When Ru (P63/mmc) is measured, the volume is 13.57 Å³/atom (diffraction). Within PBE0, Ru is found to have an average volume per atom of 13.2 Å³/atom. Measurements on LiCl (Fm-3m) find a bulk modulus of 29.8 GPa (rocksalt, 293 K). Within BLYP, rock-salt LiCl is found to have an incompressibility of 29 GPa.